Computed values

According to PBEsol, vanadium at the tin position in Cu2HgSnTe4 (I-42m) (site fraction 1/4) (remark: doubtful) has a substitution energy E_sub of 0.7 eV. According to HSE12s+SOC, the (100) surface plane of Cu2HfS3 (P21/m) (18.1 Å slab) has a calculated direct band gap of 1.570 eV. At the PBEsol level, Ba8Ir4Cu3Au (R3m) shows an enthalpy of formation of -0.2 eV per atom. At the r2SCAN level, a neutral scandium-on-yttrium antisite defect in YSc4 (C2/m) (30-atom supercell) shows a mean density of states in a window of roughly ±0.4 eV centred on E_F of 1.784 states/eV per atom. According to HSE06, the (110) surface plane of Zr2VN2 (C2/m) (8.2 Å slab) (remark: doubtful: it includes the strain energy of another functional's geometry) has a surface energy σ of 2.7 J/m². At the r²SCAN+rVV10 level, a neutral H interstitial in Nb3N2 (R-3c) (40-atom cell) shows a mean density of states in a window of roughly ±0.4 eV centred on E_F of 0.440 states/eV per atom. At the r²SCAN+D3(BJ)-ATM level, the (010) surface of RbKC2 (Pnma) (11.4 Å film) shows a calculated E_g of 3.2 eV. At the r2SCAN level, a neutral Ge vacancy (5-fold site) in SrMg4Ge3 (P4/mmm) (32-atom cell) shows a mean outward relaxation of the nearest neighbours around the defect of -0.052 Å and a maximum host-atom displacement of 0.157 Å. At the PBEsol level, the (010) surface plane of Ca2PtP (Amm2) (8.6 Å slab) shows a surface energy σ of 0.9 J/m². According to r²SCAN+SOC, the (010) surface of LaPdGaAl2 (Imm2) (8.7 Å film) has a surface energy σ of 1.2 J/m². At the PBEsol level, Bi2InS4I (C2/m) shows a cell volume per atom of 27 A^3/atom. According to PBEsol, the (100) surface plane of ScGe2 (Cmcm) (5.8 Å slab) has a vacuum work function of 4.0 eV. According to r2SCAN, M-YTaO4 has a calculated direct band gap of 4.817 eV. When YTaO4 (C2/c) is measured, the optical gap is 5.0 eV (single crystal, absorption edge from Tauc plots of polarized transmittance). According to HSE06, a neutral La vacancy in LaYSc2O6 (Pmn21) (40-atom cell) has a calculated largest spacing between adjacent energy levels near the Fermi level of 4.092 eV, a calculated highest occupied to lowest unoccupied eigenvalue gap of 1.589 eV, a total spin magnetic moment of the cell of 3 μ_B and a largest on-site spin moment of 0.797 μ_B. At the DD-r²SCANH level, a neutral Al-on-In antisite (site 1 of 3) in In3Ga4AlAs8 (Amm2) (32-atom cell) shows a calculated largest spacing between adjacent energy levels near the Fermi level of 1.069 eV and a calculated highest occupied to lowest unoccupied eigenvalue gap of 1.069 eV. According to LDA, LaMoO4 (I41/amd) (remark: doubtful: it includes the strain energy of another functional's geometry) has an enthalpy of formation of -2.7 eV per atom.